First-principles data

When tetragonal ZnAg2SiSe4 [#121] (on the lattice of Ag2ZnSiS4) is calculated with DFT (r2SCAN) (remark: without LO-TO splitting), the highest phonon wavenumber at q = 0 (without LO–TO splitting) is 480 cm⁻¹.

When tetragonal Al3CuFe2 [#123] (+1.5% uniaxial strain along [110]) is calculated with DFT (LDA), the net magnetic moment μ is 0.05 μB per atom.

When LaPdIn2Si [Imm2] is calculated with DFT-PBEsol, the resistivity ρ at 300 K is 29.6 micro-ohm cm.

When orthorhombic ZnSrBaP2 [#36] is calculated with DFT (r2SCAN), the enthalpy of formation is -1.12 eV atom⁻¹.

We ran AM05 on VNi2Al [Fm-3m] and found that its electronic density of states near the Fermi level (within about 0.2 eV) is 0.973 states/eV per atom and its average band velocity magnitude at E_F is 2.277 10⁵ m/s.

When tetragonal AuNi2La3 [#123] is calculated with MACE-MPA-0 (machine-learned potential), the bulk modulus B is 56 GPa.

We ran r2SCAN+D3(BJ) on rhombohedral PbLu2Cl2 [#166] and found that its enthalpy of formation is -1.55 eV atom⁻¹.

We ran hybrid DFT (HSE06) on monoclinic Sc2LaCs3S6 [#8] (remark: doubtful: it includes the strain energy of another functional's geometry) and found that its enthalpy of formation is -1.90 eV atom⁻¹.

We ran DFT-PBEsol on tetragonal CuIrTi4 [#123] and found that its electronic density of states near the Fermi level (within about 0.2 eV) is 0.546 states/eV per atom, its shear modulus (VRH average) is 76.18 GPa, its polycrystalline Young's modulus (Hill) is 197.3 GPa, its single-crystal elastic constant C11 is 272.7 GPa, its single-crystal elastic constant C12 is 101.6 GPa and its single-crystal elastic constant C13 is 128.4 GPa.

We ran DFT-PBEsol on LaYAgCu [P4mm] (remark: without LO-TO splitting) and found that its highest phonon wavenumber at q = 0 (without LO–TO splitting) is 144 cm⁻¹.

When ScGa3Al4N8 [P3m1] is calculated with DFT-PBEsol, the directionally averaged long-wavelength refractive index is 2.324 and the n_e − n_o is 0.014.

We ran DFT (LDA) on CdHgZn2Te4 [Cm] (+1% uniaxial strain along [100]) and found that its elastic strain energy is 0.625 meV/atom and its σ (uniaxial, tension positive) is 0.655 GPa.

When orthorhombic AgW3 [#71] is calculated with DFT-PBEsol, the average volume per atom is 15.9 Å³ per atom.

When orthorhombic K5H4Cl [#71] is calculated with DFT (r2SCAN), the effective mass of electrons is 0.63 mₑ.

When NiO2 [P63mc] (-1.5% biaxial strain in the (0001) plane) is calculated with r2SCAN+D3(BJ), the elastic strain energy is 6.574 meV/atom and the mean biaxial stress (tension positive) is -7.302 GPa.

We ran DFT (r2SCAN) on A15 SnTa3 (-1% uniaxial strain along [111]) (remark: doubtful: the k-mesh, or the interpolation on it, may be too coarse) and found that its elastic strain energy is -0.027 meV/atom and its σ (uniaxial, tension positive) is 0.151 GPa.

We ran DFT (r2SCAN) on trigonal TaNb2HfN4 [#156] (on the lattice of HfNb2VN4) and found that its calculated energy band gap is 0.00 eV.

We ran CAM-B3LYP on orthorhombic Cu2SiO3 [#36] (+1.6% biaxial strain in the (100) plane) and found that its calculated energy band gap is 5.90 eV.

In experiments on TeO2 (P41212), the volume is 14.70 Å³/atom (diffraction). We ran DFT (r2SCAN) on monoclinic tellurium(IV) oxide [#5] (remark: doubtful: it relaxed to a cell whose proportions differ from the given one's by over 8%) and found that its average volume per atom is 15.7 Å³ per atom.

We ran DFT-PBEsol on orthorhombic WNb2ZrP4 [#25] and found that its elastic-constant Debye temperature T_D is 501.2 K.

We ran optB88-vdW on orthorhombic Na6TePo2 [#71] and found that its average volume per atom is 34.2 Å³ per atom.

We ran PET-OMat-S+D3(BJ) (machine-learned potential) on cubic ZrLi3NaSe4 [#215] and found that its single-crystal elastic constant C11 is 40.31 GPa, its single-crystal elastic constant C12 is 14.21 GPa and its single-crystal elastic constant C44 is 0.14 GPa.

When stannite SnCu2BeS4 is calculated with DFT (LDA), the enthalpy of formation is -0.63 eV atom⁻¹.

Experiment gives unstrained MgTiO3 (R-3) a thermal conductivity of 6.7 W/(m K) (ceramic, 298 K, 1.7% porosity). When geikielite (magnesium metatitanate) [#148] (-1.5% uniaxial strain along [0001]) is calculated with DFT (r2SCAN), the frequency of the lowest Γ-point optical mode (negative values denote imaginary frequencies) is 232.8 cm⁻¹, the average κ_L at 300 K is 13.50 W/(m K), the κ_lat ⊥ c at 300 K is 13.85 W/(m K), the c-axis lattice thermal conductivity at 300 K is 12.80 W/(m K) and the mean κ_lat of the monoisotopic crystal at T = 300 K is 13.65 W/(m K).

We ran DFT-PBEsol on Ca5SSe4 [Immm] (remark: doubtful) and found that its effective mass of electrons is 0.38 mₑ.

When rhombohedral RhNiF6 [#148] (-1.2% biaxial strain in the (0001) plane) is calculated with PET-OMat-S (machine-learned potential) (remark: without LO-TO splitting), the highest phonon wavenumber at q = 0 (without LO–TO splitting) is 591 cm⁻¹.

We ran DFT (r2SCAN) on B19 PtV (+4.5% uniaxial strain along [001], other dimensions held) and found that its electronic density of states near the Fermi level (within about 0.2 eV) is 1.057 states/eV per atom, its average band velocity magnitude at E_F is 3.100 10⁵ m/s, its elastic strain energy is 32.89 meV/atom and its σ (uniaxial, tension positive) is 15.55 GPa.

We ran DFT-PBEsol on orthorhombic Ir5Fe [#65] (-1.2% uniaxial strain along [100]) and found that its electronic density of states near the Fermi level (within about 0.4 eV) is 1.077 states/eV per atom, its ω_max(Γ) of the simulation cell is 220.1 cm⁻¹, its largest on-site spin moment is 1.944 μB, its elastic strain energy is 2.564 meV/atom and its σ (uniaxial, tension positive) is -4.886 GPa.

We ran DFT (r2SCAN) on hexagonal La3Ca [#187] and found that its (ρλ)_c is 24.45 10⁻¹⁶ Ω m².

When tetragonal ordered Sc0.2Ga0.8N [#87] is calculated with DFT-PBEsol, the effective mass of electrons is 0.29 mₑ.

When orthorhombic Al2CuCo [#44] is calculated with PBEsol+DMFT, the largest persistent d-electron local moment in the paramagnet is 0.176 μB, the largest instantaneous d-electron local moment is 1.337 μB and the quasiparticle mass enhancement is 1.322.

When Ba2SrPbTe2S2 [P2/m] is calculated with PET-MAD-S 1.6 (machine-learned potential), the elastic-constant Debye temperature T_D is 213.5 K.